Calculated properties

compound & space group & case & theory & remark & result & measured \\
\hline
zirconium titanium oxide ZrTiO4 & P2/c & - & LDA & - & volume 12.4 Å^3/atom & - \\
Mo4Se7S & - & ultrathin sheet, +2% biaxial strain in its plane & MS2 & - & hole effective mass m_h* harmonically averaged over directions 0.570 mₑ & - \\
Ga3Al3PSb5 & P3m1 & - & PET-OMAD-S (machine-learned potential) & - & enthalpy of formation -0.13 eV/atom & - \\
NbN & Fm-3m & on the lattice of HfN & GGA-PBE & - & elastic tensor component C44 66.81 GPa; Poisson's ratio ν_H in the Hill approximation 0.306; longitudinal acoustic velocity (polycrystalline average) 6.717 km s⁻¹; S-wave velocity of the polycrystalline material 3.549 km s⁻¹; Debye temperature from elastic wave velocities 521.0 K & unstrained NbN (Fm-3m): C44 117 GPa (295 K, neutron scattering), Poisson's ratio 0.26 (sound velocity), Debye temperature 363 K (calorimetric, heat capacity); unstrained NbN (hexagonal epsilon-NbN, P63/mmc): longitudinal speed of sound 8.77 km/s (ceramic, 300 K, ultrasonic interferometry), transverse speed of sound 4.91 km/s (ceramic, 300 K, ultrasonic interferometry) \\
Cd2VAsO7 & C2/m & C2/m order with 0% unlike pairs & SevenNet-0 (machine-learned potential) & - & volume 14.7 Å^3/atom & - \\
Mg2CdZn3O6 & R3 & +2.4% uniaxial strain along [0001], other dimensions held & HSE03 & - & computed energy band gap 2.61 eV & - \\
chalcopyrite AgGaTe2 & - & - & MACE-MPA-0 (machine-learned potential) & - & elastic tensor component C44 20.69 GPa; Poisson's ratio ν_H in the Hill approximation 0.328; longitudinal acoustic velocity (polycrystalline average) 3.152 km s⁻¹; S-wave velocity of the polycrystalline material 1.595 km s⁻¹; Debye temperature from elastic wave velocities 168.1 K & longitudinal speed of sound 2.99 km/s, Debye temperature 212 K (chalcopyrite) \\
PtNi3Al4 intermetallic & P4/mmm & +1% biaxial strain in the (100) plane & GGA-PBE & - & density of states N(E) averaged over approximately E_F ± 0.2 eV 0.403 states/eV per atom; energy difference ΔE with respect to the unstrained lattice 1.119 meV atom⁻¹; ⟨σ_∥⟩ (tension positive) 1.266 GPa & - \\
orthorhombic MgSiN2 & Pna21 & - & GGA-PBEsol & - & volume 10.7 Å^3/atom & - \\
neodymium copper oxide Nd2CuO4 & I4/mmm & - & GGA-PBEsol & - & unit cell dimension a 3.894 Å; c-axis length 11.76 Å; D_calc 7.746 g/cm³; mean nearest-neighbor separation 2.148 Å & a = 3.945, c = 12.171 Å (Nd2CuO4 type, X-ray diffraction), density 7.3 g/cm³ (tetragonal) \\
chromium manganese fluoride Cr2MnF12 & I-42d & - & PBE+U & - & enthalpy of formation -2.47 eV/atom & - \\
Sb2S3 & - & ultrathin sheet, +2.4% biaxial strain in its plane & revPBE+D3(BJ) & - & energy difference ΔE with respect to the unstrained lattice 7.143 meV atom⁻¹; mean in-plane 2D stress (positive = tensile) 1.304 N/m & - \\
yttrium niobium oxide YNbO4 & P2_1 & -3% biaxial strain in the (001) plane & GGA-PBEsol & - & computed minimum direct band gap 2.870 eV & unstrained YNbO4 (C2/c): optical gap 4.4 eV (luminescence excitation spectrum) \\
WMoCSi & Pmm2 & -0.5% biaxial strain in the (100) plane & PET-OMAD-S (machine-learned potential) & - & energy difference ΔE with respect to the unstrained lattice 0.549 meV atom⁻¹; ⟨σ_∥⟩ (tension positive) -1.438 GPa & - \\
cadmium magnesium selenide Cd4MgSe5 & I-4m2 & - & rSCAN & - & conduction-band effective mass 0.12 mₑ & - \\
Ti2TaCo3 intermetallic & P4/mmm & - & GGA-PBEsol & - & volume 12.9 Å^3/atom & - \\
ruthenium cobalt nickel silicide RuCo2Ni2Si10 & R-3m & -2% biaxial strain in the (0001) plane & SevenNet-0 (machine-learned potential) & - & energy difference ΔE with respect to the unstrained lattice 4.277 meV atom⁻¹; ⟨σ_∥⟩ (tension positive) -2.607 GPa & - \\
Cd4SeTe3 & Pmm2 & - & WC & - & hole effective mass m_h* harmonically averaged over directions 0.124 mₑ & - \\
PdFe3 intermetallic & Fm-3m & - & GGA-PBEsol & - & D_calc 9.158 g/cm³; mean nearest-neighbor separation 2.527 Å; unit cell dimension a 5.835 Å; ⟨d⟩ from the Fe site to its 8 NNs 2.527 Å & - \\
Sn3Ge2SiN8 & Pm & +0.75% uniaxial strain along [100] & HSE06@PBE & - & computed minimum direct band gap 2.014 eV & - \\
rocksalt NaBr & - & - & GGA-PBEsol & - & average ε_∞ 2.939; direction-averaged n(0) 1.714; n_e − n_o 0.000 & electronic permittivity 2.62 (square of refractive index, labelled sodium D line), refractive index 1.641 (NaCl type, at 589 nm, 291 K) \\
AuAg2In3 & Amm2 & -2% uniaxial strain along [100] & LDA & - & distance from gold to the furthest atom in its first coordination sphere 3.317 Å; mean transverse strain ε_trans 1.107 % & - \\
2H-CuAlO2 & P6_3/mmc & - & HSE & - & computed energy band gap 3.55 eV & - \\
BiPO4 & Pbcn & on the lattice of BiVO4 & GGA-PBE & - & computed energy band gap 2.96 eV & unstrained BiPO4 (P21/c): band gap 3.87 eV (powder, diffuse reflectance) \\
PbTaCSn & R3m & - & LAK & doubtful: it includes the strain energy of another functional's geometry & enthalpy of formation 0.53 eV/atom & - \\
MgZn3Se4 & Pm-3m & - & LDA & - & enthalpy of formation -0.61 eV/atom & - \\
Mg10InPb intermetallic & P-62m & - & GGA-PBEsol & - & enthalpy of formation -0.04 eV/atom & - \\
ScInN2 & Fd-3m & - & GGA-PBE & - & enthalpy of formation -0.74 eV/atom & - \\
Ti2Si3C5 & R3m & - & SevenNet-l3i5+D3(BJ) (machine-learned potential) & - & volume 11.2 Å^3/atom & - \\
barium tin oxide Ba3Sn2O7 & I4/mmm & - & MACE-MPA-0 (machine-learned potential) & - & VRH shear modulus G 60.95 GPa; E_VRH 154.5 GPa; highest Γ-point phonon frequency of the simulation cell 667.2 cm-1; Poisson's ratio ν_H in the Hill approximation 0.267; longitudinal acoustic velocity (polycrystalline average) 5.403 km s⁻¹; S-wave velocity of the polycrystalline material 3.045 km s⁻¹ & - \\
titanium vanadium oxide TiVO4 & P-42_1m & - & GGA-PBEsol & - & volume 10.0 Å^3/atom & - \\
Al3P2As & Pmn21 & - & r²SCAN & - & computed energy band gap 1.65 eV & - \\